Q: What does optB86b-vdW give for (H₃O)Cl·H₂O (P1, triclinic)?
A: The density ρ is 1.41 g/cc.
As measured, HCl(H2O)2 (solid, P21/c) has a density of 1.46 g/cm³.

Task: estimate the DFT-r2SCAN result for lanthanum trihydride (Fm3̄m, cubic).
Answer: cell volume per atom 10.8 Å3/atom

Q: What does DFT-PBE give for Cr₄BeB₄ (Immm, orthorhombic)?
A: The cell volume per atom is 8.4 Å3/atom.

Task: estimate the DFT-r2SCAN result for Cs₂RhPdH₆ (Fm3̄m, cubic).
Answer: density ρ 5.60 g/cc, energy of cohesion 2.49 eV per atom and total density of states (TDOS) at E_F 0.18 per eV per atom

Q: What does DFT-PBE give for SbAsO₃ (P2₁/c, monoclinic)?
A: The net spin moment is 0.00 Bohr magnetons per atom.

Task: estimate the r²SCAN+U result for Li₂NiTcO₄ (P2/m, monoclinic).
Answer: net spin moment 0.00 Bohr magnetons per atom

Task: estimate the DFT-PBE result for lithium iron phosphate (Cmcm, orthorhombic).
Answer: largest local moment 3.37 Bohr magnetons, magnetization 0.00 T, magnitude of the spin polarization at the Fermi level 0.0 % and min(E_non-FM) − E_FM -11 meV per magnetic atom
Experiment gives LiFePO4 (Pnma) an ordered moment of 4.09 μB (for Fe). Experiment gives LiFePO4 (orthorhombic olivine, Pnma) a saturation moment per atom of 0.6286 μB (single crystal, in a saturating field, 5 K, pulsed-field magnetization).

Task: estimate the r²SCAN+D4 result for PBr₂Cl (P1̄, triclinic).
Answer: density ρ 2.97 g/cc and formation energy with respect to competing phases 8 meV/atom

Task: estimate the DFT-r2SCAN result for NaCrVO₆ (C2, monoclinic).
Answer: net spin moment 0.00 Bohr magnetons per atom

Q: What does DFT-r2SCAN give for CoF3 (R-3c)?
A: The density ρ is 4.01 g/cc, the formation energy with respect to competing phases is -138 meV/atom and the energy of cohesion is 4.00 eV per atom.
Measurements on CoF3 (R-3c) find a density of 3.88 g/cm³ (hexagonal) and a cohesive energy of 3.77 eV per atom (heats of formation).

Q: What does DFT-r2SCAN give for NaLaCo2O6 (P21)?
A: The cell volume per atom is 10.7 Å3/atom.

Q: What does DFT-r2SCAN give for TlCuO (I4/mmm, tetragonal)?
A: The net spin moment is 0.00 Bohr magnetons per atom.

Task: estimate the DFT-PBEsol result for Y₂HfTaN₅ (Cm, monoclinic).
Answer: cell volume per atom 13.6 Å3/atom

Q: What does r²SCAN+rVV10 give for Co₃O₅ (P1̄, triclinic)?
A: The net spin moment is 0.00 Bohr magnetons per atom.

Task: estimate the DFT-r2SCAN result for Na₂Fe₅O₈ (C2, monoclinic).
Answer: density ρ 3.74 g/cc, formation energy with respect to competing phases 107 meV/atom and energy of cohesion 4.83 eV per atom

Q: What does DFT-r2SCAN give for Co₂NiSi (F4̄3m, cubic)?
A: The calculated band gap is 0.00 eV.

Task: estimate the r²SCAN+rVV10 result for calcium magnesium nitride (P3̄m1, trigonal).
Answer: density ρ 2.99 g/cc, formation energy with respect to competing phases -56 meV/atom and energy of cohesion 4.12 eV per atom

Q: What does r²SCAN+U give for FeCrO₂(OH)₂ (Cc, monoclinic)?
A: The formation energy per atom is -1.70 eV per atom.

Task: estimate the DFT-r2SCAN result for BaAg₂TiSe₄ (P2, monoclinic).
Answer: density ρ 4.95 g/cc and energy of cohesion 3.96 eV per atom

Q: What does DFT-r2SCAN give for La₂Zn₁₇ (R3̄m, rhombohedral)?
A: The density ρ is 7.46 g/cc, the formation energy with respect to competing phases is -2 meV/atom, the energy of cohesion is 2.03 eV per atom and the total density of states (TDOS) at E_F is 0.21 per eV per atom.

Q: What does DFT-PBE give for L12 FePd₃?
A: The E_AFM − E_FM at the same geometry is 50.8 meV per magnetic atom, the Δ(E_↑↓ − E_↑↑) per 1% increase in cell volume is 0.63 meV per magnetic atom, the excess volume ΔV/V of the FM configuration over the antiparallel configuration is 0.10 % and the moment magnitude with parallel spin alignment relative to that with antiparallel alignment is 1.25.

Q: What does r²SCAN+rVV10 give for CdGeSeBr2 (Cmcm)?
A: The density ρ is 5.14 g/cc, the formation energy with respect to competing phases is 76 meV/atom and the energy of cohesion is 2.86 eV per atom.

Q: What does PBE0 give for barium oxalate (I4/mcm, tetragonal)?
A: The formation energy per atom is -1.88 eV per atom.

Task: estimate the DFT (LDA) result for UO3 (Pm-3m).
Answer: formation energy per atom -3.24 eV per atom
In the lab, it shows a formation enthalpy of -1213.7 kJ/mol (δ, powder, 298.15 K, solution calorimetry).

Task: estimate the r²SCAN+U+rVV10 result for NaVCl3 (Cmcm).
Answer: density ρ 2.49 g/cc and formation energy with respect to competing phases 128 meV/atom

Q: What does G₀W₀@HSE06 give for Rb₂Pb(TeO₃)₂ (R3̄m, rhombohedral)?
A: The minimum direct energy gap E_g from HSE06-based G₀W₀ is 5.24 eV and the minimum direct gap minus fundamental gap (G0W0 on HSE06) is 0.46 eV.

Task: estimate the r²SCAN+D4 result for zirconium oxysulfide (R3̄m, rhombohedral).
Answer: density ρ 4.54 g/cc and formation energy with respect to competing phases 78 meV/atom
In the lab, ZrOS (cubic, P213) shows a density of 4.87 g/cm³.

Task: estimate the DFT-r2SCAN result for tricopper silicide (Fm3̄m, cubic).
Answer: formation energy per atom -0.01 eV per atom
In the lab, Cu3Si (phase not stated) shows a formation enthalpy of -13.6 kJ/mol.

Task: estimate the r²SCANh result for Li₃TlO₂ (R3̄m, rhombohedral).
Answer: cell volume per atom 11.7 Å3/atom

Q: What does DFT-PBE give for YCoIrGa₂ (P4/nmm, tetragonal)?
A: The bulk elastic modulus is 129 GPa.

Task: estimate the PBEsol against the same mixture result for calcium pentafluoroaluminate (Pnma, orthorhombic) (compare: mixture).
Answer: ΔE vs. competing-phase mixture (PBEsol) -3 meV/atom

Q: What does DFT-HSE06 give for NdP₅ (P2₁/m, monoclinic) (remark: 4f levels left out)?
A: The calculated minimum direct energy gap is 1.41 eV.